Computed values

| formula | space group | functional | volume [Å³ per atom] | measured |
|---|---|---|---|---|
| scandium chloride (ScCl3) | R-3 | optB86b-vdW | 25.5 | volume = 26.11 Å³/atom (293 K, diffraction) |
| tetradymite-type Sb2Te2Se | - | BEEF-vdW | 33.7 | volume = 30.32 Å³/atom (302 K, diffraction) |
| sigma-phase AlTa2 | - | r2SCANh | 16.9 | - |
| strontium thiogallate (SrGa2S4) | Fddd | optB86b-vdW | 23.3 | - |
| tetragonal dimolybdenum nitride | - | rev-vdW-DF2 | 12.0 | volume = 11.76 Å³/atom (diffraction) |
| eta-Ni3Ti | P6_3/mmc | r2SCAN+rVV10 | 11.3 | volume = 11.67 Å³/atom (diffraction) |
| NiGd | Cmcm | PET-OMat (a learned potential that was trained on PBE), at its own relaxed structure and not DFT's | 20.6 | volume = 20.66 Å³/atom (diffraction) |
| B3 beryllium telluride | - | optB86b-vdW | 22.6 | - |
| TlAsSe2 | P2_1/c | vdW-DF3-opt2 | 27.3 | volume = 27.29 Å³/atom (293 K, diffraction) |
| Au2Sc | I4/mmm | PET-OMATPES (a learned potential that was trained on r2SCAN), at its own relaxed structure and not DFT's | 18.4 | - |
| 211 MAX phase AlTi2C | - | r²SCAN | 13.8 | - |
| alpha-Sn | Fd-3m | r2SCAN0 | 34.4 | volume = 34.19 Å³/atom (diffraction) |
| barium orthovanadate (Ba3V2O8) | R-3m | revPBE+D3 | 16.0 | volume = 15.88 Å³/atom (diffraction) |
| LBO (lithium triborate) | Pna2_1 | LAK | 8.9 | volume = 9.11 Å³/atom (198 K, diffraction) |
| calomel (mercurous chloride) | - | revPBE+D3 | 27.6 | volume = 27.35 Å³/atom (diffraction) |
| Nb5Si3 | I4/mcm | vdW-DF3-opt2 | 16.0 | volume = 16.03 Å³/atom (diffraction) |
| cubic ZrO2 | Fm-3m | PBEsol | 10.8 | volume = 11.34 Å³/atom (diffraction) |
| FeV2O4 | Fd-3m | B3LYP | 11.2 | volume = 10.79 Å³/atom (diffraction) |
| Tl6SI4 | P4/mnc | r2SCAN0 | 39.0 | volume = 36.69 Å³/atom (293 K, diffraction) |
| orthorhombic barium bromide | - | PBE | 35.5 | volume = 33.90 Å³/atom (diffraction) |
| zinc-blende magnesium sulfide | - | AM05 | 22.8 | MgS (Fm-3m): volume = 17.61 Å³/atom (diffraction) |
| body-centered cubic tungsten | - | r²SCAN | 15.9 | volume = 15.85 Å³/atom (298 K, diffraction) |
| Ni3Sn-type Mg0.75Cd0.25 | - | PBE+D3 | 20.6 | - |
| V6BaO11 | P6_3/mmc | r2SCAN+U | 10.9 | - |
| NaAsS2 | P21/c | vdW-DF3-opt2 | 22.8 | volume = 23.00 Å³/atom (diffraction) |
| filled skutterudite Fe4CeP12 | - | r2SCAN+D4 | 13.6 | - |
| alpha-indium(I) chloride | - | r2SCANh | 29.7 | volume = 29.56 Å³/atom (diffraction) |
| B2 TiNi | Pm-3m | r2SCAN+rVV10 | 13.2 | TiNi (P21/m): volume = 13.73 Å³/atom (diffraction) |
| InNd4SbS9 | P4_32_12 | vdW-DF2 | 26.4 | volume = 23.53 Å³/atom (293 K, diffraction) |
| NiPr | Cmcm | r²SCAN | 22.2 | volume = 22.06 Å³/atom (diffraction) |
| NiCeC2 | Amm2 | OFR2 | 12.8 | - |
| InBr | Cmcm | PBEsol | 30.2 | volume = 32.67 Å³/atom (diffraction) |